Calculated properties

Fe2P (diiron phosphide) (P-62m); r2SCAN meta-GGA; bulk modulus B 226 GPa; vs expt.: bulk modulus 165 GPa (powder)
AgBC4N4 (silver tetracyanoborate) (P-43m); r2SCAN meta-GGA; bulk modulus B 37 GPa